{"compound": "tetragonal Sr2Mn3As2O2 (100)", "space_group": "I4/mmm", "system": "t_film = 3.9 Å", "method": "HSE06", "remark": "doubtful", "density of states within about 0.2 eV of the Fermi level [states/eV per atom]": 0.272}
{"compound": "rhombohedral Nb2O3 (0001)", "space_group": "R-3", "system": "t_film = 9.6 Å", "method": "vdW-DF3-opt2", "calculated smallest direct gap [eV]": 0.431}
{"compound": "B8 AlP", "method": "r²SCAN", "lattice constant a [Å]": 3.597, "lattice constant c [Å]": 5.707}
{"compound": "Sr2GeNAs", "space_group": "P21/m", "system": "(010) surface, 3.9 Å film", "method": "PBEsol", "surface energy [J/m²]": 0.52}
{"compound": "Ga-III", "lab value": "Ga (Cmcm): volume 18.63 Å³/atom (220 K, diffraction)", "method": "r²SCAN", "volume [Å³ per atom]": 17.8}
{"compound": "YFeB", "space_group": "P4/nmm", "method": "HSE06", "density of states within about 0.2 eV of the Fermi level [states/eV per atom]": 0.471, "spin polarisation near the Fermi level [%]": -8.45, "largest spin moment on one atom [μB]": 1.906}
{"compound": "cubic Au4In7Bi", "space_group": "P-43m", "system": "point defect Va_In× (site 2 of 3), 24-atom supercell", "method": "PBEsol", "density of states within about 0.4 eV of the Fermi level [states/eV per atom]": 0.357}
{"compound": "In4P3As", "space_group": "Pmm2", "system": "S substituting for As, 1 in 4", "method": "r²SCAN", "lattice constant a [Å]": 4.213, "lattice constant b [Å]": 8.439, "lattice constant c [Å]": 5.974, "mean distance from the doped site to its 4 nearest neighbours [Å]": 2.648, "change in volume per atom [%]": 0.523}